According to r2SCAN+rVV10, Ni2HfZrS6 (P3m1) has a formation energy of -1.21 eV per atom.

According to DFT-r2SCAN, perovskite lanthanum titanium trioxide (Pnma) has an incompressibility of 170 GPa.

At the DFT-r2SCAN level, PbZr2O2 (I4/mmm) shows an electronic density of states at the Fermi level N(EF) of 0.476 per eV per atom.

At the r2SCAN+rVV10 level, ZnSn2Sb2 (C2/m) shows a total magnetic moment per atom of 0.00 μ_B/atom.

According to DFT-r2SCAN, LaAg5In2 (P4/mmm) has a formation energy of -0.13 eV per atom.

At the DFT-r2SCAN level, Mg3Au2Al5 (C2) shows a V/N of 18.3 Å³ per atom.

At the r2SCAN+rVV10 level, Sc3Se3S (Pm-3m) shows a V/N of 21.4 Å³ per atom.

According to DFT-r2SCAN, Sr8ScAl3Ru4O24 (Pm-3m) has a V/N of 11.7 Å³ per atom.

According to r2SCAN+U+rVV10, PbCuO2 (P-3m1) has a magnetization allowing for noncollinear spins of 0.00 T and a m_net per magnetic atom (spins free to rotate) of 0.00 μB.

At the DFT-r2SCAN level, zircon-type dysprosium orthovanadate shows a formation energy of -3.32 eV per atom.

Measurements on CoPO4 (Pnma) find an ordered moment of 3.1 μB (for Co, neutron powder diffraction). According to r2SCAN+U, CoPO4 (Pnma) has a max. atomic moment of 2.98 μB, a saturation magnetisation μ_0M_s of 0.00 T and an energy advantage of parallel spin alignment over the best alternative arrangement of -32 meV per magnetic atom.

According to DFT-r2SCAN, Mg2TaO4 (Cm) has a mass density of 6.17 g/cm³, an energy relative to competing phases of 82 meV per atom and a cohesive energy of 6.16 eV per atom.